Q: What does DFT-LDA give for InGa$_{3}$Se$_{2}$S$_{2}$ (#156) (+3% [1$\bar{1}$00] uniaxial strain, lateral dimensions fixed)?
A: The energy relative to the unstrained structure is 6.159 meV/atom and the uniaxial stress σ (positive in tension) is 2.772 GPa.

Q: What does HSE06@PBE give for Ba$_{2}$ZrSnO$_{6}$ (#123) (+1% [100] uniaxial strain, lateral dimensions fixed)?
A: The calculated E$_{g}$ is 3.8 eV.
When unstrained BaZr0.5Sn0.5O3 (alloy, Pm-3m) is measured, the band gap is 4.2 eV (UV-vis diffuse reflectance at room temperature).

Task: estimate the DFT-LDA result for MnFeCo$_{6}$ (#123) (remark: doubtful).
Answer: volume 10 Å³/atom

Q: What does TPSS give for Nb (Im-3m)?
A: The compression modulus is 179 GPa.
In the lab, it shows a bulk modulus of 168 GPa (bcc).

Q: What does r2SCAN meta-GGA give for LiV$_{8}$GaO$_{16}$ (#2)?
A: The highest spin moment of any atom is 1.800 Bohr magnetons.

Q: What does PBE+D3(BJ) give for Cd$_{2}$SeTe (#156)?
A: The elastic stiffness constant C$_{33}$ is 74.11 GPa, the elastic stiffness constant C$_{44}$ is 9.37 GPa, the polycrystalline Poisson's ratio ν (Hill average) is 0.397, the longitudinal wave velocity of the polycrystalline aggregate is 3.255 km s⁻¹, the transverse elastic wave velocity in the polycrystal is 1.345 km s⁻¹ and the elastic-constant Debye temperature T$_{D}$ is 143.9 K.

Q: What does DFT (PBEsol) give for a 2D sheet of TiVSnS$_{6}$?
A: The lattice parameter a is 3.377 Å, the b-axis lattice constant is 18.03 Å, the average nearest-neighbor distance is 2.382 Å, the thickness between the outermost atoms is 2.942 Å, the d$_{min}$(Ti–first shell) is 2.389 Å and the maximum first-shell Ti–neighbour separation r$_{max}$ is 2.435 Å.

Q: What does PET-MAD-S 1.6 (machine-learned potential) give for Nb$_{2}$V$_{2}$CN$_{3}$ (#65)?
A: The E$_{form}$ is -1.0 eV per atom.

Task: estimate the MACE-MPA-0 (machine-learned potential) result for EuGe2-type CaSi$_{2}$ ((11$\bar{2}$0) biaxial strain, ε = -0.75%).
Answer: minimum optical phonon frequency ω$_{min}$ at the Γ point (imaginary modes negative) 177.3 cm-1

Task: estimate the GLLB-SC result for β-quartz SiO$_{2}$ (+1.5% strain applied along the [1$\bar{1}$00] axis).
Answer: calculated E$_{g}$ (direct) 9.972 eV
In experiments on unstrained SiO2 (P42/mnm), the optical gap is 8.75 eV (single crystal, 290 K, optical absorption threshold).

Task: estimate the PBE+D3(BJ) result for SbVSe$_{4}$ (#187) ((0001) biaxial strain, ε = +1%).
Answer: strain perpendicular to the (0001) plane -0.778 %

Task: estimate the r2SCAN meta-GGA result for MnCoNi$_{2}$ (#47).
Answer: N(E) within ~0.4 eV of E$_{F}$ 0.873 states/eV per atom and highest spin moment of any atom 3.493 Bohr magnetons